When Sr₂H₂Se [I4/mmm, no. 139] is calculated with r2SCAN meta-GGA, the density is 4.20 g cm⁻³, the energy above the lowest-energy combination of other phases is 46 meV atom⁻¹ and the cohesive energy is 3.46 eV atom⁻¹.

We ran r2SCAN meta-GGA on S₂I₂ [C2, no. 5] and found that its density is 3.16 g cm⁻³ and its cohesive energy is 2.02 eV atom⁻¹.

We ran isotropic Eliashberg theory in PBEsol on Ra₃Pd₂PtHg₃ intermetallic [P6̄2m, no. 189] and found that its superconducting critical temperature Tc from the isotropic Eliashberg equations is 0.0 K.

When Li5Pt3Sb4 [P-43m] is calculated with r2SCAN meta-GGA, the net magnetic moment μ is 0.00 μ_B/atom.

We ran r2SCAN meta-GGA on CsSb2ClF6 [Imm2] and found that its clamped-ion dielectric permittivity ε(∞) is 2.95.

We ran PBEsol, quasi-harmonic to first order on Pd₂Cd₂In intermetallic [P4/mbm, no. 127] and found that its average linear thermal expansion coefficient at 300 K (PBEsol) is 12.3 ×10⁻⁶ K⁻¹, its average linear thermal expansion coefficient from 300 to 1000 K calculated with PBEsol is 12.6 ×10⁻⁶ K⁻¹ and its average Grüneisen parameter at 300 K (PBEsol) is 1.76.

We ran G0W0@r2SCAN (with r2SCAN's spin-orbit coupling added) on Rb3Ta2NCl10 [I4/mmm] and found that its theoretical min. direct gap (G0W0, incl. SOC) is 5.01 eV and its theoretical Eg,dir − Eg (G0W0+SOC) is 0.02 eV.

When K₄Ge₃Te₆ [C2, no. 5] is calculated with r2SCAN meta-GGA, the cell volume per atom is 35.7 A^3/atom.

We ran GGA-PBEsol on the niobium molybdenum telluride NbMoTe₄ [Cm, no. 8] and found that its ω_log is 8.0 meV, its clean-limit London penetration depth is 154 nm, its superconducting coherence length in the clean limit is 32 nm, its superconducting gap variation over the Fermi surface is 91 % and its λep⟨(ħω)²⟩ is 146 meV².

We ran r2SCAN+rVV10 on ZnGa2SiP4 [Pmc21] and found that its net magnetic moment μ is 0.00 μ_B/atom.

When K3Cl2F5 [P-3m1] is calculated with HSE06 hybrid DFT, the E_form is -1.90 eV atom⁻¹.

When the potassium aluminum germanide KAlGe [P4/nmm, no. 129] is calculated with r2SCAN meta-GGA, the phonon-limited electrical resistivity at 300 K in the lowest-resistivity direction is 70.74 μΩ cm, the resistivity anisotropy ρ_max/ρ_min is 203.97, the phonon-limited resistivity at 77 K from the Ziman formula (r2SCAN) is 18.89 μΩ cm, the temperature coefficient of resistivity (TCR) due to electron-phonon scattering at 300 K, calculated with r2SCAN is 0.36 % per K, the Drude relaxation time at 300 K (r2SCAN) is 11.7 fs and the r2SCAN plasma frequency is 1.99 eV.

When LiMgPO4 [I-4] is calculated with r2SCAN meta-GGA, the density is 2.55 g cm⁻³ and the cohesive energy is 5.24 eV atom⁻¹.

When the platinum copper boride Pt₂CuB [Cmcm, no. 63] is calculated with r2SCAN meta-GGA, the E_form is -0.25 eV atom⁻¹.

We ran r2SCAN meta-GGA on the sodium lithium thallium sulfide NaLiTl₂S₄ [I4̄m2, no. 119] and found that its E_form is -0.66 eV atom⁻¹.

We ran r2SCAN with spin-orbit coupling on the cesium potassium mercury sulfide CsK₃HgS₂ [P3m1, no. 156] and found that its r2SCAN spin splitting at the valence band maximum is 7 meV, its αR (VBM, r2SCAN) is 0.09 eV Å, its r²SCAN VB-edge uniaxial spin fraction is 100 %, its overall weight of one spin axis in the VB-edge spin texture with the r2SCAN meta-GGA is 59 % and its conduction-band-edge spin splitting calculated with r²SCAN is 8 meV.

When the strontium gallium silicide SrGaSi [P6̄m2, no. 187] is calculated with r2SCAN, for the best-conducting or the mean polarisation (remark: above a zero of ε1 at 1.33 eV that is too damped to count), the lowest plasmon excitation energy (polarization-averaged or polarized along the best-conducting direction) is 12.80 eV.

We ran r2SCAN meta-GGA on Ti₂KOTe₂ [P4/mmm, no. 123] and found that its net magnetic moment μ is 0.00 μ_B/atom.

When Li2W4O13 [C2] is calculated with r2SCAN meta-GGA, the highest piezoelectric coupling k² for thickness-longitudinal vibration is 12.4 %, the maximum longitudinal piezoelectric coefficient d33 is 30.4 pC/N, the largest e33 over all crystal orientations is 4.24 C/m2, the maximum e31,f is 2.36 C/m2, the maximum longitudinal piezoelectric voltage coefficient is 37.1 mV m/N and the maximum piezoelectric energy-harvesting FOM (e31,f)²/(ε_0ε_r) is 7.2 GPa.

We ran r2SCAN meta-GGA on Lu₂RuPd intermetallic [Fm3̄m, no. 225] and found that its cell volume per atom is 18.9 A^3/atom.

We ran r2SCAN meta-GGA on Li₃YBi₂ intermetallic [P3̄m1, no. 164] and found that its density is 6.44 g cm⁻³, its energy above the lowest-energy combination of other phases is -14 meV atom⁻¹, its cohesive energy is 3.05 eV atom⁻¹ and its electronic DOS g(EF) is 0.02 per eV per atom.

We ran r2SCAN+rVV10 on Na₃AsO₂S₂ [Cm, no. 8] and found that its cell volume per atom is 18.8 A^3/atom.

We ran r2SCAN+D4 on CuHS [P2₁, no. 4] and found that its electron band mass is 0.46 m0.

When rutile manganese difluoride [P4₂/mnm, no. 136] is calculated with r2SCAN+U, the highest Γ-point phonon frequency without LO–TO splitting is 475 cm^-1. Experiment gives it a highest zone-centre phonon of 480.5 cm⁻¹ (rutile, antiferromagnetic, 5 K, Raman scattering).

We ran GGA-PBEsol on Ti3Te4 [P63/m] and found that its cell volume per atom is 25.3 A^3/atom.

When cadmium metastannate [R3c, no. 161] is calculated with r2SCAN meta-GGA, the E_form is -1.63 eV atom⁻¹.

When Cd₃HgP₂I₂ [P2₁, no. 4] is calculated with r2SCAN meta-GGA, the E_form is -0.38 eV atom⁻¹.

When CsLiCl2 [P4/nmm] is calculated with PBEsol, quasi-harmonic to first order, the average linear thermal expansion coefficient at 300 K (PBEsol) is 47.8 ×10⁻⁶ K⁻¹, the average Grüneisen parameter at 300 K (PBEsol) is 1.86 and the isochoric thermal pressure coefficient at 300 K calculated with the PBEsol functional is 2.63 MPa/K.

When the calcium phosphide Ca₅P₈ [C2/m, no. 12] is calculated with r2SCAN meta-GGA, the clamped-ion dielectric permittivity ε(∞) is 8.42.

We ran r2SCAN+rVV10 on the barium zinc iodide Ba₂Zn₃I [R3̄m, no. 166] and found that its cell volume per atom is 33.0 A^3/atom.

When Ba3SrTa2O9 [P63/m] (gap: G0W0, wavelength: 233, thickness: 500) is calculated with r2SCAN+rVV10 with independent particles and G0W0's gap, at 233 nm, the refractive index at 233 nm (for photon energies below the direct gap) is 2.13 and the birefringence Δn at 233 nm for a photon energy below the direct gap is 0.098.

We ran r2SCAN, from the optical spectrum on SrBi intermetallic [Pm3̄m, no. 221] (wavelength: 633, thickness: 10) and found that its ωp,intra is 6.15 eV.